{"compound": "monoclinic NaSbP2S6", "space_group": "P2_1", "method": "diffusion Monte Carlo on cohesion (with LDA's fixed nodes)", "DMC cohesive energy [eV atom⁻¹]": 3.32}
{"compound": "HfZr3", "space_group": "P63/mmc", "method": "r2SCAN", "magnetization M [Bohr magnetons per atom]": 0.00}
{"compound": "monoclinic OsVTe3", "space_group": "P2_1/m", "method": "HSE06", "calculated energy gap [eV]": 0.00}
{"compound": "tetragonal DyCoGa5", "space_group": "P4/mmm", "method": "r2SCAN", "incompressibility [GPa]": 98}
{"compound": "trigonal Rb2LiMnH6", "space_group": "P-3m1", "method": "HSE06", "calculated minimum vertical gap between the valence and conduction bands [eV]": 2.91}
{"compound": "r-TiAl2", "method": "r2SCAN", "rigidity modulus [GPa]": 90, "tensile modulus [GPa]": 215}
{"compound": "tetragonal CaNiIn5", "space_group": "P4/mmm", "method": "the RPA on formation and cohesion (on r2SCAN's orbitals)", "remark": "from fcc In", "E_f (RPA) [eV atom⁻¹]": -0.24}
{"compound": "cubic Ti2MnCu (100) surface", "space_group": "Fm-3m", "system": "non-spin-polarized", "method": "r2SCAN", "surface energy γ [J m⁻²]": 2.65}
{"compound": "hexagonal AgCd3", "space_group": "P-6m2", "method": "r2SCAN", "rigidity modulus [GPa]": 25, "tensile modulus [GPa]": 67}
{"compound": "InO(OH)", "space_group": "Pmn21", "system": "(001) surface", "method": "r2SCAN+rVV10", "remark": "may be polar", "surface energy γ [J m⁻²]": 1.13}
{"compound": "tetragonal Ni12Pt3Al", "space_group": "P4/mmm", "method": "r2SCAN", "enthalpy of formation [eV atom⁻¹]": -0.16}
{"compound": "tetragonal GaGe2Sb", "space_group": "I-42d", "method": "r2SCAN+rVV10", "rigidity modulus [GPa]": 40, "tensile modulus [GPa]": 98}
{"compound": "orthorhombic LiAu2Bi", "space_group": "Cmcm", "method": "r2SCAN+rVV10", "N(EF) divided by the mean N(E) on the emptier side": 1.04, "electronic density of states (DOS) averaged over the emptier side [per eV per atom]": 0.32}
{"compound": "tetragonal Sr2Cu6P5", "space_group": "I4/mmm", "method": "r2SCAN", "incompressibility [GPa]": 99}
{"compound": "monoclinic Ag5V12O32", "space_group": "Cm", "method": "r2SCAN", "remark": "the magnetic order is undecided", "magnetization M [Bohr magnetons per atom]": 0.02}
{"compound": "orthorhombic Pd3Cu5 (221) surface", "space_group": "Cmmm", "method": "RPBE", "E_ads(H) from RPBE [eV]": -0.28, "E_ads(S) from RPBE [eV]": -1.04, "difference in energy of adsorption (H minus S) at the GGA-RPBE level [eV]": 0.77}
{"compound": "monoclinic Na4CuO3", "space_group": "Cc", "method": "r2SCAN+U", "incompressibility [GPa]": 52}
{"compound": "O-phase Ti2NbAl (041) surface", "method": "r2SCAN", "E_vac − EF [eV]": 3.89}
{"compound": "tetragonal Ti4ZnGa5", "space_group": "P4/m", "method": "r2SCAN+DMFT at 600 K with a fixed double counting", "smaller of the magnetic-ion shares of the valence and conduction band edge states in DMFT, taken as 0 when no gap exists or a wide band sets it [%]": 0.00}
{"compound": "Hf2Co", "space_group": "I4/mcm", "method": "r2SCAN", "largest local moment [μ_B]": 0.74, "μ_0M_s [T]": 0.00, "abs(P(EF)) [%]": 0.00, "magnetic energy difference ΔE = E_other − EFM (lowest-energy other order) [meV per magnetic atom]": -23}
{"compound": "Hf3MoZn2", "space_group": "Cmmm", "method": "r2SCAN", "enthalpy of formation [eV atom⁻¹]": -0.23}
{"compound": "orthorhombic AlTi2O5", "space_group": "Cmcm", "method": "spin-polarised G₀W₀@HSE06", "separation between the conduction band edge and the lowest unoccupied d level in G₀W₀ starting from HSE06 [eV]": 0.00}
{"compound": "YPt2B", "space_group": "P6222", "system": "(11-21) surface", "method": "r2SCAN", "surface energy γ [J m⁻²]": 1.75}
{"compound": "hexagonal GST225", "space_group": "P-3m1", "method": "r2SCAN+D4", "magnetization M [Bohr magnetons per atom]": 0.00}
{"compound": "gamma-Na2Ti3Cl8", "method": "r2SCAN+rVV10", "theoretical density [g/cc]": 2.77, "energy relative to the most stable decomposition products [meV per atom]": 35, "cohesion energy [eV atom⁻¹]": 4.05}
{"compound": "BaAs2P", "space_group": "P-1", "method": "r2SCAN+rVV10", "theoretical density [g/cc]": 5.01, "energy relative to the most stable decomposition products [meV per atom]": 30, "cohesion energy [eV atom⁻¹]": 3.76, "electronic density of states at the Fermi level N(EF) [per eV per atom]": 0.05}
{"compound": "tetragonal CdAs2 (cadmium diarsenide)", "space_group": "I4_122", "system": "(110) slab", "method": "r2SCAN+rVV10", "surface energy γ [J m⁻²]": 0.74}
{"compound": "monoclinic Ag2CdSiTeS3", "space_group": "Cm", "method": "HSE06", "calculated energy gap [eV]": 1.50}
{"compound": "orthorhombic Ta2MnAl3", "space_group": "Cmcm", "method": "r2SCAN", "rigidity modulus [GPa]": 116, "tensile modulus [GPa]": 281}
{"compound": "B1 titanium(IV) carbide", "method": "OFR2", "V/N [Å³ per atom]": 10.1, "lab value": "volume 10.13 Å³/atom (diffraction)"}
{"compound": "dehydroxylated pyrophyllite (Al2Si4O11)", "method": "diffusion Monte Carlo on cohesion (with LDA's fixed nodes)", "DMC cohesive energy [eV atom⁻¹]": 6.498}
{"compound": "orthorhombic Cs3AuSn4", "space_group": "Pmmn", "method": "r2SCAN", "rigidity modulus [GPa]": 8, "tensile modulus [GPa]": 19}